Computed values

compound & space group & method & remark & result & experiment \\
\hline
orthorhombic YCrS$_{3}$ & #62 & r²SCAN+rVV10 & - & largest atomic moment 2.68 μB; magnetisation 0.00 T; lead of parallel spins over the best other order -1 meV per magnetic atom & - \\
tetragonal KBaLaScInN$_{4}$ & #129 & DFT (r2SCAN) & the magnetic order is undecided & largest atomic moment 0.08 μB; magnetisation 0.02 T; size of the spin polarisation at Fermi level 60 %; lead of parallel spins over the best other order -0.1 meV per magnetic atom & - \\
hexagonal Mn5Si3 & P63/mcm & DFT (r2SCAN) & - & largest atomic moment 3.25 μB; magnetisation 1.62 T; size of the spin polarisation at Fermi level 8 %; lead of parallel spins over the best other order 88 meV per magnetic atom & ordered moment = 2.3 μB (for Mn, the largest of the sites' moments) \\
tetragonal V$_{5}$Fe$_{10}$Ga$_{4}$Ge & #87 & DFT (r2SCAN) & - & largest atomic moment 2.14 μB; magnetisation 0.00 T; size of the spin polarisation at Fermi level 0.00 % & - \\
tetragonal Sr$_{2}$Cu$_{3}$Co$_{2}$N$_{3}$ & #99 & DFT (r2SCAN) & - & largest atomic moment 1.35 μB; magnetisation 0.00 T; lead of parallel spins over the best other order -258 meV per magnetic atom & - \\
SrCoMnN2 & Cmcm & DFT (r2SCAN) & - & largest atomic moment 2.65 μB; magnetisation 0.00 T; size of the spin polarisation at Fermi level 0.00 %; lead of parallel spins over the best other order -76 meV per magnetic atom & - \\
orthorhombic BaLaMnF$_{7}$ & #33 & r²SCAN+U & the magnetic order is undecided & largest atomic moment 4.24 μB; magnetisation 0.40 T; lead of parallel spins over the best other order 0.0 meV per magnetic atom & - \\
NdHfAl2 & R-3m & DFT (r2SCAN) & 4f moments left out & largest atomic moment 0.29 μB; magnetisation 0.01 T; size of the spin polarisation at Fermi level 3 %; lead of parallel spins over the best other order 17 meV per magnetic atom & - \\